Within DD-RSH-CAM with spin-orbit coupling, SbSiTe3 (space group R-3) is found to have a calculated bandgap of 0.74 eV. In the lab, SbSiTe3 (R-3) shows a band gap of 0.6 eV (powder, optical absorption edge).

beta-Ti3Au (space group Pm-3n) was studied in r2SCAN+rVV10 (remark: the magnetic order is undecided), where its magnetic moment per atom equals 0.00 μB per atom.

Within DFT-r2SCAN, hexagonal Sc3InN2 (space group P63/mmc) is found to have an electron–phonon coupling constant times mean square phonon energy (r2SCAN, including any spin–orbit correction) of 358 meV² and a logarithmic average phonon frequency ω_log of 24.1 meV.

Mg3Fe4V6O24 (space group P1) was studied in r2SCAN+U, where its calculated density equals 3.53 g/cm³.

tetragonal Mo5B3 (space group I4/mcm) was studied in linear response in r2SCAN, where its EPC constant λ equals 0.67.

monoclinic Cu2SnSe2S (space group Cc) (temperature: 300) was studied in Boltzmann equation in r2SCAN, where its mean relative phonon linewidth at 300 K (r2SCAN) equals 3.9 % and its off-diagonal fraction κOD/κL at 300 K (BTE, r2SCAN) equals 4.41 %.

trigonal Ti2Re (space group P-3m1) was studied in DFT-r2SCAN, where its average volume per atom equals 15.6 Å³ per atom.

Zn8TeSe7 (space group F-43m) was studied in DFT-r2SCAN, where its calculated bandgap equals 1.60 eV.

Within Meep, on r2SCAN, Mn3Fe (space group P4/mmm) is found to have an extinction ratio of the wire grid at 365 nm of 33.2 dB and a wire-grid polarizer transmittance at 365 nm of 68 %.

Within DFT-r2SCAN, AlB (space group R-3m) is found to have an average volume per atom of 10.5 Å³ per atom.

Within optB86b-vdW, monoclinic Ca2La3N4 (space group C2/m) is found to have a calculated density of 5.22 g/cm³, an energy above the convex hull of competing phases of 28 meV/atom and a total density of states (TDOS) at EF of 0.21 per eV per atom.

trigonal AgSn2Sb3 (space group P-3m1) was studied in DFT-r2SCAN, where its ΔEf equals 0.09 eV/atom.